DFT results

HSE06 hybrid DFT predicts that TaNb₂W₄Mo (space group R-3m) has a volume of 16.4 Å³ per atom.

r2SCAN meta-GGA gives K₂CaPbBr₆ (space group Fm-3m) a mean electron mass of 0.46 electron masses.

DFT (PBEsol) predicts that Ag2ZnGa2S5 (space group Cm) (-0.5% biaxial strain in the (001) plane) has a mean electron mass of 0.13 electron masses.

rev-vdW-DF2 predicts that LaPtInO₆ (space group P312) (remark: doubtful: it includes the strain energy of another functional's geometry) has an energy of formation of -1.67 eV per atom.

r2SCAN meta-GGA gives Pt₃Cu₂Zn₃ (space group Immm) a density of 13.87 g/cm³, a mean distance to the nearest neighbour of 2.549 Å, a lattice constant a of 2.908 Å, a lattice constant b of 4.306 Å, a lattice constant c of 17.37 Å and a mean distance from the Pt site to its 14 nearest neighbours of 2.787 Å.

rev-vdW-DF2 predicts that CH₄N₂Te (space group P4/nmm) has an elastic constant C33 of 48.79 GPa, an elastic constant C44 of 7.05 GPa and a Poisson's ratio (Hill average) of 0.306.

DFT-LDA gives GaAlTe₂ (space group I4/mcm) a volume of 25.7 Å³ per atom.

r2SCAN meta-GGA predicts that C6H12P2O8 (space group P-1) (remark: doubtful: it includes the strain energy of another functional's geometry) has an energy of formation of -0.65 eV per atom.

HSE06 hybrid DFT gives carbon dioxide (space group Cc) a mean distance from the C site to its 4 nearest neighbours of 1.385 Å.

DFT-LDA gives InAl₃PSb₃ (space group R3m) a volume of 27.8 Å³ per atom.

r2SCAN meta-GGA gives IrCo₃ (space group Pm-3m) a net moment of 1.73 μB per atom.

DFT (PBEsol) predicts that Fe₂PtNiN (space group P4/mmm) has a bulk modulus of 246 GPa.

optB86b-vdW gives In₃P₂Sb (space group I4/mmm) (at 3 GPa) a density of states within about 0.2 eV of the Fermi level of 0.502 states/eV per atom.

r2SCAN meta-GGA gives L10 AuCu (space group P4/mmm) (under uniaxial strain of +1.6% in the [110] direction) a volume of 14.5 Å³ per atom. Measurements on unstrained AuCu (P4/mmm) find a volume of 14.39 Å³/atom (diffraction).

r2SCAN meta-GGA predicts that Hf₃Co₂Pt₂Si₅ (space group Pmm2) has a volume of 16.5 Å³ per atom.

HSE06 hybrid DFT predicts that CdPb₄S₅ (space group I4/mmm) has a calculated band gap of 1.22 eV.

r2SCAN meta-GGA gives SrBrCl (space group Cmmm) a density of 3.093 g/cm³, a mean distance to the nearest neighbour of 2.945 Å, a lattice constant a of 9.407 Å, a lattice constant b of 10.15 Å, a lattice constant c of 4.567 Å and a mean distance from the Sr site to its 6 nearest neighbours of 2.979 Å.

HSE06 hybrid DFT predicts that Cd5HgS3TeSe2 (space group Cm) (-0.8% biaxial strain in the (001) plane) has a lattice constant a of 15.80 Å, a lattice constant b of 4.281 Å, a lattice constant c of 10.34 Å, a density of 5.635 g/cm³, a mean distance to the nearest neighbour of 2.593 Å and a shortest distance from Hg to its first shell of neighbours of 2.574 Å.

r2SCAN meta-GGA gives Sc₄PtCu₂Ga (space group R-3m) a bulk modulus of 106 GPa.

MACE-MPA-0 (machine-learned potential) predicts that BaSnBi₂ (space group Cmcm) (+3% (100) biaxial strain) has an energy relative to the unstrained cell of 5.054 meV/atom and a mean in-plane stress, positive in tension of 0.739 GPa.

DFT (PBE) predicts that V₅CrAs₄ (space group P4/m) has a volume of 14.8 Å³ per atom.

DFT-LDA gives K₂CaPbCl₆ (space group Fm-3m) a hole mass (harmonic mean over directions) of 1.052 m_e.

HSE06 hybrid DFT gives Hf₄GaS₈ (space group F-43m) a density of states within about 0.4 eV of the Fermi level of 0.336 states/eV per atom.

rVV10 gives C₁₄H₁₂N₂O₄ (space group P-1) (at 3 GPa) (remark: without LO-TO splitting) a top optical phonon of 3179 cm⁻¹.

DFT (PBEsol) predicts that Zn2CdHgSe4 (space group I-42m) has a density of 6.242 g/cm³, a mean distance to the nearest neighbour of 2.501 Å, a lattice constant a of 5.836 Å, a lattice constant c of 11.87 Å and a mean distance from the Zn site to its 4 nearest neighbours of 2.457 Å.

r2SCAN meta-GGA gives Fe₅Pt₄Ni (space group P4/mmm) (under uniaxial strain of -0.75% in the [001] direction) a volume of 13.4 Å³ per atom.

PET-OMat-S (machine-learned potential) predicts that La6InGe2 (space group P-62m) has an elastic constant C44 of 20.98 GPa, a Poisson's ratio (Hill average) of 0.335, a longitudinal speed of sound in a polycrystal of 3.146 km/s, a transverse speed of sound in a polycrystal of 1.566 km/s and an elastic Debye temperature of 166.8 K.

r2SCAN meta-GGA gives ZrV2CrC4 (space group R3m) (remark: doubtful) an energy of formation of -0.45 eV per atom.

r2SCAN meta-GGA predicts that FeAl5 (space group P-62m) (spins alternating (0001) planes) has a net moment of 0.00 μB per atom.

MACE-MPA-0 (machine-learned potential) predicts that HfTiAg (space group P4/mmm) has a lowest optical phonon at the zone centre (negative if imaginary) of 61.64 cm⁻¹.

DFT (PBEsol) gives Zr2IrCo (space group R-3m) a transverse speed of sound in a polycrystal of 2.105 km/s and an elastic Debye temperature of 276.9 K.

MEAM (force field) gives VNi (space group I4₁/amd) (remark: without LO-TO splitting) a top optical phonon of 462 cm⁻¹.